DFT results

- trigonal AgP2YZn (P3m1): GGA-PBEsol energy of formation -0.7 eV/atom
- rhombohedral PdZn (R-3m): DFT-LDA density of states within about 0.2 eV of the Fermi level 0.374 states/eV per atom
- Nb (Im-3m): DFT-LDA volume 17 Å³/atom; vs observed: volume 18.07 Å³/atom (diffraction)
- germanium(II) selenide, 2D sheet, +2.25% biaxial strain in its plane: GGA-PBE calculated smallest direct gap 0.796 eV
- cubic ordered Sr0.5Ca0.5Hf0.5Zr0.5O3 (F-43m), at 3 GPa: r²SCAN+rVV10 (remark: doubtful) hole mass (harmonic mean over directions) 1.246 m_e
- orthorhombic ordered Ta0.5Nb0.5O2 (Cmmm): DFT-LDA density of states within about 0.2 eV of the Fermi level 0.465 states/eV per atom
- PdPtGeSi (Pm): GGA-PBEsol shortest distance from Si to its first shell of neighbours 2.408 Å, longest distance from Si to its first shell of neighbours 2.907 Å
- rhombohedral AgCuNi4Sn2 (R-3m), +1.5% biaxial strain in the (10-10) plane: MACE-MPA-0 (machine-learned potential) volume 14 Å³/atom
- monoclinic CaMnSSe (Cm): GGA-PBEsol mean electron mass 0.61 m_e
- trigonal ordered In0.5Ga0.5Sb (P3m1): PET-OMat-S (machine-learned potential) lowest optical phonon at the zone centre (negative if imaginary) 31.93 cm⁻¹
- monoclinic N4TaTiW2 (P2/m), at 2.5 GPa: GGA-PBE volume 10 Å³/atom
- HgZnSSe (R3m), +2% biaxial strain in the (0001) plane: GGA-PBE lattice constant a 4.188 Å, lattice constant c 20.34 Å, density 6.079 g/cm³, mean distance to the nearest neighbour 2.501 Å, shortest distance from Se to its first shell of neighbours 2.469 Å, longest distance from Se to its first shell of neighbours 2.664 Å